First-principles data

At the r²SCAN+rVV10 level, Rb2GeTe2S (space group C2/m) shows a volume of 37.3 Å³/atom. According to DFT (r2SCAN), TlEr (space group Pm3̄m) has a volume of 26.1 Å³/atom. Measurements on TlEr (Pm-3m) find a volume of 25.64 Å³/atom (diffraction). At the r²SCAN+rVV10 level, ScCBr (space group C2/m) shows a volume of 18.5 Å³/atom. According to DFT (r2SCAN), USr₂N₃F (space group P2₁/c) (spin polarization neglected) has a volume of 17.4 Å³/atom. At the r²SCAN+D4 level, 3R-WS₂ (space group R3m) shows a volume of 18.2 Å³/atom. In the lab, it shows a volume of 17.74 Å³/atom (diffraction). According to DFT (r2SCAN), TaHo₃O₇ (space group C222₁) has a volume of 13.1 Å³/atom. At the hybrid DFT (HSE06) level, Cu₂GeS₃ (space group C222₁) shows a volume of 18.6 Å³/atom. According to r²SCAN+D4, SbAsO₄ (space group C2/c) has a volume of 12.3 Å³/atom. Measurements on SbAsO4 (P21/m) find a volume of 14.65 Å³/atom (diffraction).